First-principles data

rVV10 gives a two-dimensional (2D) nanosheet of 1T-HfS2 (P-3m1) (layer count 3) an electron effective mass of 0.47 m_e. DFT (PBEsol) predicts that HfNiSi4 (C2/m) has a lattice constant a of 6.349 Å, a lattice constant b of 3.674 Å, a lattice constant c of 8.110 Å, a density of 6.356 g/cm³, a mean distance to the nearest neighbour of 2.367 Å and a mean distance from Hf to its 8 nearest neighbours of 2.732 Å. DFT (r2SCAN) predicts that a neutral vacant O site (Va_O) in ZnCdC2O6 (R-3) (cell size N_atoms = 40) has a theoretical widest gap near the Fermi level of 3.409 eV and a theoretical gap between filled and empty levels of 3.409 eV. DFT (r2SCAN) predicts that Si substituting for Al (Si_Al) in C15 YAl2 (substituted fraction x = 1/16) has a lattice constant a of 7.823 Å, a mean distance from the doped site to its 6 nearest neighbours of 2.777 Å and a change in volume per atom of -1.056 %. LAK gives tetragonal GeO2(100) (slab thickness = 6.6 Å) a theoretical smallest direct gap of 3.309 eV. Measurements on bulk GeO2 (rutile, P42/mnm) find a band gap of 4.68 eV. DFT (LDA) predicts that ZrCo2 (Fd-3m) has a density of states within about 0.4 eV of the Fermi level of 1.225 states/eV per atom. PET-OMat-S (machine-learned potential) gives Sc2InAl2N5 (R3m) a bulk modulus of 202 GPa. PBE+D3(BJ) predicts that a two-dimensional (2D) nanosheet of alpha-Bi2Se3 (layer count 1) has a cleavage energy of 0.4 J/m2. DFT (PBE) gives TaNbP2 (Imm2) a lattice constant a of 3.336 Å, a lattice constant b of 3.340 Å and a lattice constant c of 34.33 Å. PBE+D3(BJ) predicts that Nb substituting for Mo (Nb_Mo) in MoVS4 (P-6m2) (substituted fraction x = 1/4) has a density of states within about 0.4 eV of the Fermi level of 0.414 states/eV per atom, a spin polarisation near the Fermi level of -19.04 %, a net spin moment of the cell of 3.197 μB and a largest spin moment on one atom of 0.759 μB. DFT (PBE) gives Cd3ZnS3Se (P3m1) a lattice constant a of 4.159 Å and a lattice constant c of 13.61 Å. DFT (PBE) gives orthorhombic PtSi(001) (slab thickness = 8.9 Å) a work function of 4.7 eV. Measurements on PtSi (Pnma) find a work function of 5.4 eV (approximate mid-value of reported values). PBE+D3(BJ) gives a two-dimensional (2D) nanosheet of AgP2VSe6 (C2) (layer count 2) a mean distance to the nearest neighbour of 2.302 Å, a height between the outermost atoms of 10.11 Å and a mean spacing of the layers of 6.567 Å. DFT (PBE) gives a neutral interstitial H atom (H_i) in MnB2 (P6/mmm) (cell size N_atoms = 24) a density of states within about 0.4 eV of the Fermi level of 0.302 states/eV per atom, a spin polarisation near the Fermi level of 5.50 %, a net spin moment of the cell of 0.161 μB and a largest spin moment on one atom of 2.223 μB. DFT (PBEsol) gives Pb6S5Se(110) (P2/m) (slab thickness = 11.1 Å) an electron affinity of 4.1 eV. r2SCAN+rVV10 predicts that the (001) surface of Ta2CrSi6 (C222) (12.9 Å film) (remark: doubtful) has a work function of 3.9 eV. DFT (r2SCAN) predicts that N substituting for O (N_O) in a sheet of CdH2O2 (substituted fraction x = 1/14) has a substitution energy of 4.8 eV. HSE06@PBE predicts that the (110) face of orthorhombic tridymite (SiO2) (C2221) (slab thickness = 4.4 Å) has a theoretical smallest direct gap of 7.240 eV. When bulk SiO2 (P42/mnm) is measured, the optical gap is 8.75 eV (single crystal, 290 K, optical absorption threshold). DFT (PBE) gives Tl2ZnI3Cl (P21) (remark: doubtful: the cell and its end members may not have kept one structure) an energy of mixing from Tl2ZnI4 and Tl2ZnCl4 in the P21 structure of 1.807 meV/atom. DFT (PBE) gives Hf substituting for Ta (Hf_Ta) (site 2 of 3) in Ta3Nb3As2P4 (Cm) (16.7% Hf doping) a lattice constant a of 12.08 Å, a lattice constant b of 3.380 Å, a lattice constant c of 10.21 Å, a mean distance from the doped site to its 6 nearest neighbours of 2.610 Å and a change in volume per atom of 1.033 %. DFT (PBE) gives neutral antisite Al on the Ru sublattice (Al_Ru) in RuNiAl2 (Fm-3m) (cell size N_atoms = 32) a density of states within about 0.4 eV of the Fermi level of 0.403 states/eV per atom. PBE+D3(BJ) predicts that AgCuAl2(110) (P4mm) (slab thickness = 9.9 Å) has a density of states within about 0.2 eV of the Fermi level of 0.438 states/eV per atom. HSE06@PBE gives Zn2SSe (R3m) a theoretical smallest direct gap of 2.371 eV. MACE-MPA-0 (machine-learned potential) gives the (010) surface of Cd2ZnSTe2 (Imm2) (6.5 Å film) a surface energy of 0.2 J/m2. r2SCAN+D3(BJ)-ATM predicts that Ca substituting for Y (Ca_Y) in MgYAg (P31m) (substituted fraction x = 1/9) has a density of states within about 0.4 eV of the Fermi level of 0.779 states/eV per atom. DFT (PBE) predicts that the (110) surface of MnCoPd2 (Pmmm) (8.9 Å film) has a work function of 4.7 eV. hybrid DFT (HSE06) predicts that the (010) surface of GaAl3PSb3 (Cm) (8.5 Å film) has an electron affinity of 4.0 eV. DFT (PBE) gives SiGe3C2O2S2 (P1) a volume of 18 Å³/atom. DFT (PBE) gives InAl3Ga2N6 (Pm) (remark: doubtful) a hole mass (harmonic mean over directions) of 0.597 m_e. DFT (r2SCAN) predicts that P substituting for O (site 2 of 2) in Na2LiRh3O6 (C2/m) (1 in 18) has a net spin moment of the cell of 1 μB and a largest spin moment on one atom of 0.143 μB. DFT (LDA) predicts that Ge4SeS3 (R3m) (remark: doubtful: it includes the strain energy of another functional's geometry) has an energy of mixing from GeS and GeSe in the R3m structure of 6.887 meV/atom. r2SCAN+D3(BJ) predicts that a two-dimensional (2D) nanosheet of Sn2PtSSe5 (Cm) (layer count 2) (remark: doubtful) has an ionization potential of 6.2 eV.